ilmenite-type CaSnO3, Ru atom occupying a Sn lattice site, 1 of 8 replaced | r2SCAN0 (remark: doubtful) | calculated widest gap near the Fermi level: 3.557 eV; vs experiment: undoped CaSnO3 (R-3): band gap 4.4 eV (powder, optical absorption)
(100)-oriented Cs2TiClBr5 surface (I4mm, #107), 3.7 Å thick layer | r²SCAN | electron affinity: 4.51 eV
In2PAs (Cm), Si substituting for In (site 1 of 8), 1 in 16 | HSE06 | calculated widest gap near the Fermi level: 0.709 eV | calculated gap between filled and empty levels: 0.000 eV
LaCu2Bi2S2O4 (I4/mmm, #139) | HSE06+D3(BJ) | density of states within about 0.4 eV of the Fermi level: 0.264 states/eV per atom
LaPtSbO6 (P312, #149) | r²SCAN (remark: doubtful) | hole mass (harmonic mean over directions): 2.212 m_e
Rh3Sn4 (R-3m), Cu substituting for Rh (next to 2 Rh and 6 Sn), 1 in 12 | GGA-PBEsol | substitution energy: 0.50 eV
Mg2Ga5 (I4/mmm, #139) | r²SCAN | density of states within about 0.4 eV of the Fermi level: 0.230 states/eV per atom
Ga2TeS (C2/m) | HSE06+D3 | mean electron mass: 0.30 m_e
Hf2PbC (P63/mmc), (11-20) surface, 5.0 Å film | r²SCAN | work function: 3.49 eV
NaCd4As3 (R-3m, #166), Ga atom occupying a Cd lattice site (4-fold site), 1 of 16 replaced | r²SCAN | substitution energy: 0.40 eV
Ba2GeSe4 (P21/m), Fe substituting for Ge, 1 in 4 | ωB97X | net spin moment of the cell: 4 μB | largest spin moment on one atom: 3.553 μB
Ta2VO6 (P42/mnm, #136), Si atom occupying an O lattice site (site 1 of 2), 1 of 24 replaced | HSE06 (remark: not the ground state) | calculated widest gap near the Fermi level: 0.834 eV | calculated gap between filled and empty levels: 0.834 eV | net spin moment of the cell: 10 μB | largest spin moment on one atom: 2.322 μB
(111)-oriented Ra2Sn surface (Fm-3m, #225), 9.8 Å thick layer | SCAN+rVV10 | electron affinity: 2.11 eV
(010)-oriented Ag2Al surface (P21/m, #11), 8.9 Å thick layer | LDA (remark: doubtful: it includes the strain energy of another functional's geometry) | surface energy: 1.26 J/m2
LaPdGeP (P4/nmm, #129), neutral P-site vacancy, 32-atom simulation cell, with respect to the elemental phases | PET-MAD-S 1.6 (machine-learned potential) | defect formation energy: 1.63 eV
MgZr6Al (P4/mmm, #123), Sn atom occupying an Al lattice site, 1 of 4 replaced | r2SCAN+SOC | density of states within about 0.4 eV of the Fermi level: 0.892 states/eV per atom
Au2Zn2Al (Cmc21), (010) surface, 13.7 Å film | r²SCAN | work function: 4.42 eV
ScPtZn (Cmcm, #63), neutral antisite Pt on the Sc sublattice, 36-atom simulation cell, with respect to the elemental phases | HSE06 (remark: doubtful: it includes the strain energy of another functional's geometry) | defect formation energy: 1.98 eV
InGa3Te3Se (P3m1, #156), Bi atom occupying a Se lattice site, 1 of 4 replaced | PBEsol+D3 (remark: doubtful: it includes the strain energy of another functional's geometry) | substitution energy: 1.71 eV
BaSr2Sc2O6 (I4/mmm, #139), Mg atom occupying a Sr lattice site, 1 of 6 replaced | GGA-PBEsol (remark: doubtful: the cell's symmetry or starting geometry may have kept it from a lower structure) | substitution energy: 1.95 eV
(110)-oriented UAu2Al2 surface (Cmme, #67), 4.3 Å thick layer | LDA (remark: not the ground state) | net moment: 0.56 μB/atom
BiSbSe3 (Pmn21, #31) | SG4 (remark: doubtful) | mean electronic relative permittivity: 18.72 | long-wavelength refractive index (mean over directions): 4.327
Co3NiAg2Sb8 (Cm) | MACE-MPA-0 (machine-learned potential) | volume: 20.9 Å³/atom
Sc2Al3SiGe (Cm) | HSE06 | density of states within about 0.4 eV of the Fermi level: 0.253 states/eV per atom | energy of mixing from Sc2Al3Ge2 and Sc2Al3Si2 in the C2/m structure: 3.156 meV/atom